Within r²SCAN+rVV10, Sb-site Si (Si_Sb) (site 1 of 3) in Sn2BiSb3Te8 in R3m, #160 (doped with 16.7% silicon) is found to have a lattice constant a of 4.305 Å, a lattice constant c of 84.06 Å, a mean distance from the doped site to its 6 nearest neighbours of 2.970 Å and a change in volume per atom of -2.376 %.

In experiments on ZnSO4 (Pnma), a = 8.58, b = 6.73, c = 4.77 Å (diffraction, on the paper's own axes). Within r²SCAN, zinkosite (ZnSO4) is found to have a lattice constant a of 8.611 Å, a lattice constant b of 6.667 Å and a lattice constant c of 4.757 Å.